[r2SCAN] TiNbB2 (Amm2, #38): density of states N(E) averaged over approximately EF ± 0.4 eV = 0.377 states/eV per atom
[PBEsol] SnSi4CGe4 (Cm, #8): density of states N(E) averaged over approximately EF ± 0.4 eV = 0.118 states/eV per atom
[r2SCAN] TiWTa4Al18 (Cmmm, #65): density of states N(E) averaged over approximately EF ± 0.4 eV = 0.187 states/eV per atom
[SCAN] Hf3Nb3C5 (Cm, #8): density of states N(E) averaged over approximately EF ± 0.4 eV = 0.281 states/eV per atom
[PBE] Sr2Co2O5 (P4/mmm), Mn substituting for Co (4-fold site), 25% Mn: density of states N(E) averaged over approximately EF ± 0.4 eV = 0.489 states/eV per atom, spin polarization near EF = -58.83 %, net magnetic moment of the simulation cell (spin only) = 12.19 μ_B, largest atomic spin magnetic moment = 3.455 μ_B
[LAK] rock-salt VC, Ta dopant on a vanadium site, 1/16 substitution: density of states N(E) averaged over approximately EF ± 0.4 eV = 0.512 states/eV per atom
[r2SCAN] In2GaSb3 (P3m1, #156), Mg dopant on a Ga site, 1/4 substitution: density of states N(E) averaged over approximately EF ± 0.4 eV = 0.165 states/eV per atom
[PBE+D3(BJ)] CuZnCl4 (P-4m2), neutral Zn vacancy, 24-atom cell (remark: doubtful: the run may have ended in a false, metastable or unconverged electronic or spin state): density of states N(E) averaged over approximately EF ± 0.4 eV = 0.906 states/eV per atom, spin polarization near EF = -21.23 %, net magnetic moment of the simulation cell (spin only) = 3.098 μ_B, largest atomic spin magnetic moment = 0.386 μ_B
[r2SCAN] Hf2MoWO10 (Cm) (remark: doubtful: the average over energy may be far from the value at the Fermi level itself, and can even change the other way): density of states N(E) averaged over approximately EF ± 0.4 eV = 0.015 states/eV per atom
[PBE] NbSiC2 (P63mc), Al substituting for Si, 1 in 8: density of states N(E) averaged over approximately EF ± 0.4 eV = 0.378 states/eV per atom
[LDA] In (Im-3m, #229): density of states N(E) averaged over approximately EF ± 0.4 eV = 0.447 states/eV per atom, direction-averaged Drude plasma frequency = 10.93 eV, orientation-averaged ρλ product = 6.587 10⁻¹⁶ Ω m² [experimental value: In (I4/mmm): plasma energy 10.9 eV (unrestricted Drude plus two-Lorentz fit)]
[AM05] HfTaC2 (P4/mmm), neutral Hf-on-Ta antisite, 32-atom cell: density of states N(E) averaged over approximately EF ± 0.4 eV = 0.229 states/eV per atom
[vdW-DF2] PdCu3 (R-3m, #166), Zn dopant on a Pd site, 25% Zn doping, -1% biaxial strain in the (111) plane: density of states N(E) averaged over approximately EF ± 0.4 eV = 0.257 states/eV per atom
[WC] Cu6GaSn (P-6m2, #187): density of states N(E) averaged over approximately EF ± 0.4 eV = 0.306 states/eV per atom
[r2SCAN+rVV10] Ta3GeSi5 (C2, #5), neutral Si antisite on the Ta site (10-fold site), supercell size: 27 atoms: density of states N(E) averaged over approximately EF ± 0.4 eV = 0.301 states/eV per atom
[r2SCAN] L12 Cu3Au (Pm-3m, #221), neutral Au monovacancy, supercell size: 32 atoms: density of states N(E) averaged over approximately EF ± 0.4 eV = 0.289 states/eV per atom
[vdW-DF2] IrPtPd2Si4 (Pm): density of states N(E) averaged over approximately EF ± 0.4 eV = 0.235 states/eV per atom
[r2SCAN] Hf3ZrC4 (Pm-3m): density of states N(E) averaged over approximately EF ± 0.4 eV = 0.126 states/eV per atom, polycrystalline shear modulus in the Voigt-Reuss-Hill approximation = 189.0 GPa, Young's modulus E in the Hill approximation = 449.9 GPa, mixing energy relative to HfC and ZrC in the Fm-3m structure = 3.401 meV atom⁻¹
[MS2] GaAlNAs (Pmm2): density of states N(E) averaged over approximately EF ± 0.4 eV = 0.135 states/eV per atom
[PBEsol] AgInSe2 (P4/nmm), neutral In-on-Ag antisite, 32-atom cell: density of states N(E) averaged over approximately EF ± 0.4 eV = 0.283 states/eV per atom
[MS2] TiHfCN (R3m, #160): density of states N(E) averaged over approximately EF ± 0.4 eV = 0.283 states/eV per atom
[r2SCAN] In5Sb3 (I4/mmm): density of states N(E) averaged over approximately EF ± 0.4 eV = 0.449 states/eV per atom
[r2SCAN] Mo3Si (Fm-3m, #225): density of states N(E) averaged over approximately EF ± 0.4 eV = 0.677 states/eV per atom
[r2SCAN] Ti4C3N (R-3m, #166): density of states N(E) averaged over approximately EF ± 0.4 eV = 0.198 states/eV per atom
[PBEsol] MoWCSi (P31m, #157): density of states N(E) averaged over approximately EF ± 0.4 eV = 0.432 states/eV per atom, mixing energy relative to Mo2CSi and W2CSi in the P-6m2 structure = -3.827 meV atom⁻¹
[PBE+D3(BJ)] In2CN (R-3m, #166), neutral N monovacancy, supercell size: 28 atoms: density of states N(E) averaged over approximately EF ± 0.4 eV = 0.365 states/eV per atom
[rev-vdW-DF2] Ru2Br3I3 (Amm2), Cl substituting for I (site 2 of 2), 1 in 12 (remark: doubtful): density of states N(E) averaged over approximately EF ± 0.4 eV = 0.643 states/eV per atom
[PBEsol] Li2AgIn (F-43m), neutral Li vacancy (next to 4 In and 4 Li), 32-atom cell: density of states N(E) averaged over approximately EF ± 0.4 eV = 0.336 states/eV per atom
[LDA] ordered Zr0.5Ti0.5Si2 (Amm2, #38), neutral Si monovacancy (site 2 of 4), supercell size: 30 atoms: density of states N(E) averaged over approximately EF ± 0.4 eV = 0.298 states/eV per atom
[PW91] NbWTe3S, freestanding sheet (remark: doubtful): density of states N(E) averaged over approximately EF ± 0.4 eV = 0.544 states/eV per atom
[PBE] Ru5Cu2Al7 (P4/mmm, #123): density of states N(E) averaged over approximately EF ± 0.4 eV = 0.477 states/eV per atom
[PBE] MoRuAl4 (Cmmm), In substituting for Al (next to 9 Al, 2 Mo and 3 Ru), 1 in 24: density of states N(E) averaged over approximately EF ± 0.4 eV = 0.824 states/eV per atom